Computed values

SevenNet-l3i5 (machine-learned potential) run on GeSiO₄ (space group #65), chlorine-on-oxygen substitution (next to 1 Ge and 2 Si), 1 out of 16 finished: substitution energy = 4.51 eV
PBE run on MnFeNi₂(100) slab (space group #119), d_slab = 7.1 Å finished: work function = 4.32 eV
PBE run on TiWGa₆(010) slab (space group #12), d_slab = 3.8 Å finished: average nearest-neighbour interatomic distance = 2.594 Å, distance between the top and bottom atomic planes of the slab = 2.765 Å, shortest interatomic distance d_min = 2.505 Å
PBEsol run on Ni₈GeSi₃ (space group #6), neutral nickel monovacancy (site 2 of 8), calculated in a cell of 24 atoms finished: electronic DOS in a window of about ±0.4 eV centered on the Fermi energy = 0.427 states/eV per atom
PBEsol run on GaAlO₃ (space group #161), mercury-on-gallium substitution, 1 out of 8 finished: total spin magnetic moment of the cell = 1 μ_B, highest spin moment of any atom = 0.164 μ_B
PBEsol run on AlInCO(11-20) slab (space group #156), d_slab = 5.2 Å finished: E_surf = 0.86 J/m2
HSE06 run on α-TeO₂(001) slab, d_slab = 9.3 Å finished: E_vac − E_CBM = 2.39 eV
r²SCAN run on Ag₄Al(10-11) slab (space group #166), d_slab = 7.5 Å finished: electronic DOS in a window of about ±0.2 eV centered on the Fermi energy = 0.232 states/eV per atom
rSCAN run on SnGeSe₂ (space group #26), two-dimensional crystal, 5-layer (remark: doubtful: the smearing may have much effect on the result) finished: E_vac − E_CBM = 5.06 eV
PBE run on NaTl-type LiZn (space group Fd-3m), (111) surface, 17.8 Å film (remark: doubtful: the k-mesh, or the interpolation on it, may be too coarse) finished: electronic DOS in a window of about ±0.2 eV centered on the Fermi energy = 0.353 states/eV per atom
rVV10 run on AgBP2S6 (space group C2), sheet, 1 layer finished: E_vac − E_CBM = 4.60 eV
PBEsol run on Ge₆Si (space group #12), neutral germanium monovacancy (site 5 of 6), silicon-rich, 42 atoms/cell (remark: doubtful: it includes the strain energy of another functional's geometry) finished: defect formation energy = 2.63 eV
LDA run on MoSSe, two-dimensional crystal (remark: doubtful) finished: VBM depth below vacuum = 5.54 eV
r²SCAN+D3(BJ) run on WSSe (space group #187), bismuth-on-selenium substitution, 1 out of 8 (remark: doubtful: the moment doesn't fit the electron count, so bands are partly filled on this k-mesh) finished: total spin magnetic moment of the cell = 0.769 μ_B, highest spin moment of any atom = 0.093 μ_B
r²SCAN run on Mo3Al3SiGe2 (space group C2) finished: density = 6.819 g/cm^3, average nearest-neighbour interatomic distance = 2.591 Å, a-axis length = 4.791 Å, lattice constant b = 8.296 Å, lattice parameter c = 6.643 Å, conventional unit cell angle β = 90.22 degrees
PBE run on B2 TiRu (space group Pm-3m), (110) surface, 6.5 Å film finished: average nearest-neighbour interatomic distance = 2.621 Å, distance between the top and bottom atomic planes of the slab = 4.339 Å, shortest interatomic distance d_min = 2.581 Å
LDA run on TaSiAs (space group P4/nmm), (100) surface, 10.4 Å film (remark: doubtful: it includes the strain energy of another functional's geometry) finished: E_surf = 2.20 J/m2
PBEsol run on Zr₃TiSi₄ (space group #6), aluminum-on-silicon substitution (site 2 of 4), 1 out of 16 finished: substitution energy = 0.95 eV
SevenNet-l3i5 (machine-learned potential) run on BiSc2N3 (space group Immm) finished: ΔEf = -0.91 eV atom⁻¹
LDA run on FeCoPd2 (space group Pmmm) finished: electronic DOS in a window of about ±0.2 eV centered on the Fermi energy = 1.129 states/eV per atom, mean Fermi speed = 2.509 10⁵ m/s, DOS spin polarization near EF = -72.39 %, highest spin moment of any atom = 2.914 μ_B
SCAN run on Sn₈Sb₄Br₃Cl (space group #166) (remark: doubtful: it includes the strain energy of another functional's geometry) finished: E_mix (ref. Sn₂SbCl and Sn₂SbBr, both R-3m) = 1.905 meV per atom
PBE run on TiGeO₄(010) slab (space group #65), d_slab = 9.8 Å finished: E_surf = 0.95 J/m2
PBE run on MgZn₄O₅ (space group #160), neutral zinc monovacancy (site 1 of 4), calculated in a cell of 30 atoms finished: mean outward NN displacement Δr around the defect = 0.241 Å, maximum host-atom displacement = 0.261 Å
PBE run on wurtzite AlSb(10-10) slab (space group #186), d_slab = 7.6 Å finished: VBM depth below vacuum = 4.91 eV; vs experimental value: AlSb (phase not stated): ionisation energy = 5.22 eV (photothreshold)
PBEsol run on theta-TaN (space group P-6m2), neutral Ta vacancy, 36-atom cell, Ta-rich finished: defect formation energy = 3.81 eV
optB86b-vdW run on TaSSe (space group #186), two-dimensional crystal, 2-layer (remark: doubtful) finished: work function = 5.66 eV
PBE+D3(BJ) run on CuCl (space group P42/ncm), sheet, 2 layers finished: cleavage energy Ecl = 0.26 J/m2
PBE run on Y₂Sc₃N₅(100) slab (space group #12), d_slab = 4.8 Å finished: work function = 3.73 eV
HSE06 run on ZrTiO₄ (space group #31) finished: calculated smallest valence-to-conduction band gap at the same k-point = 5.008 eV; vs experimental value: ZrTiO4 (alloy, Pbcn): band gap = 3.65 eV (diffuse reflectance at room temperature)
PBE run on Zn₂SnGeO₆ (space group #146), indium-on-germanium substitution, 1 out of 4 finished: a-axis length = 5.255 Å, lattice parameter c = 13.99 Å, ⟨d⟩ from the doped site to its 6 NNs = 2.156 Å, change in cell volume per atom = 2.900 %
PBEsol run on Sc₂InN₃(100) slab (space group #12), d_slab = 14.4 Å finished: VBM depth below vacuum = 4.12 eV
PBE run on Sr₂InSbN₄(100) slab (space group #12), d_slab = 5.8 Å finished: E_surf = 1.59 J/m2